HfTiP (space group No. 189), -1% uniaxial deformation along [11-20] by r2SCAN -> a 6.765 Å, lattice parameter c 3.629 Å, crystal density 8.967 g/cc, avg. NN distance rNN 2.577 Å, shortest Hf–neighbor distance in the first coordination shell 2.724 Å, maximum first-shell bond length around hafnium 3.029 Å
C28H26N4S4 (space group P-1), at 4.5 GPa by rVV10 (remark: doubtful: the cell isn't fully relaxed) -> calculated minimum direct band gap 0.736 eV
PbCd4Te5 (space group Imm2) by HSE06 -> a 4.668 Å, b-axis lattice constant 24.16 Å, lattice parameter c 6.672 Å, crystal density 5.716 g/cc, avg. NN distance rNN 2.869 Å
C5H4N2O2 (space group No. 11), under 2 GPa pressure by r2SCAN+D3(BJ) -> a 5.742 Å, b-axis lattice constant 5.697 Å, lattice parameter c 7.361 Å, crystal density 1.833 g/cc, avg. NN distance rNN 1.155 Å, shortest O–neighbor distance in the first coordination shell 1.055 Å; vs measured: C5H4N2O2 (P21/m): a = 6.008, b = 6.352, c = 7.483 Å (single crystal, 293 K, single-crystal X-ray diffraction, on the paper's own axes)
Hf3V2C2N3 (space group No. 160) by PBEsol -> density of states within about 0.2 eV of the Fermi energy 0.393 states/eV per atom
ordered RbCdP0.5As0.5 (space group No. 156) by PET-MAD-S 1.6 (machine-learned potential) -> B0 27 GPa
ordered La2Ni3AuSi0.5Ge3.5 (space group No. 121), +2% (001) biaxial strain, out-of-plane dimension fixed by PBEsol -> density of states within about 0.4 eV of the Fermi energy 0.586 states/eV per atom, E_strain 10.86 meV atom⁻¹, average in-plane normal stress (+ tensile, − compressive) 4.816 GPa
CdAl4Sb4Se (space group R3m) by r2SCAN -> heat of formation -0.37 eV/atom
VPt3 (space group No. 221), biaxially strained by +2% in the (001) plane by MEAM (force field) -> atomic volume 14.7 A^3/atom; vs measured: unstrained VPt3 (Pm-3m): volume 14.49 Å³/atom (diffraction)
Pb4HgTe5 (space group No. 139), +2% (001) biaxial strain, out-of-plane dimension fixed by r2SCAN -> E_strain 8.212 meV atom⁻¹, average in-plane normal stress (+ tensile, − compressive) 1.855 GPa
Ti2NbSiGe5 (space group No. 5), under 4 GPa pressure by r2SCAN+rVV10 -> density of states within about 0.2 eV of the Fermi energy 0.300 states/eV per atom
Ti5Si (space group No. 65) by r2SCAN+SOC -> heat of formation -0.29 eV/atom
Ag3CuSe2 (space group No. 155) by PBEsol -> heat of formation -0.02 eV/atom
NbSn2SSe5 (space group P3m1) by HSE06+D3(BJ) -> density of states within about 0.2 eV of the Fermi energy 0.205 states/eV per atom
ScFeC2 (space group Amm2), -0.8% biaxial strain in the (001) plane by HSE06 -> calculated E_gap 0.00 eV
Al7As4Sb3 (space group No. 146), +2.4% uniaxial deformation along [0001] by HSE06 -> ⟨ε⊥⟩ -0.459 %
NbMnAl (space group No. 194), ↑↓↑↓ spin stacking of (11-20) planes by r2SCAN -> magnetization M 0.00 μB per atom
ordered OsAl1.5Ga0.5 (space group No. 5) by AM05 -> directional harmonic mean hole mass ⟨1/mh*⟩⁻¹ 0.187 m_e
Ba2IrCuCd4 (space group No. 38) by r2SCAN -> heat of formation -0.23 eV/atom
Au6In5Bi (space group No. 155) by PBEsol -> atomic volume 22.4 A^3/atom
FePd6Au (space group No. 123) by r2SCAN -> magnetization M 0.64 μB per atom
ordered Mg0.5Zn0.5GaAlO4 (space group No. 44), biaxially strained by -1% in the (001) plane by PBEsol -> median optical transition energy E_med 10.67 eV, E_strain 1.765 meV atom⁻¹, average in-plane normal stress (+ tensile, − compressive) -2.490 GPa
VTe2 (space group P-6m2) by r2SCAN+rVV10 -> magnetization M 0.33 μB per atom
Ru5Ir (space group No. 123) by PBEsol+DMFT -> largest paramagnetic-state d-shell local moment at long times 0.125 μ_B, maximum instantaneous local moment of a d shell 1.591 μ_B, QP mass enhancement 1.186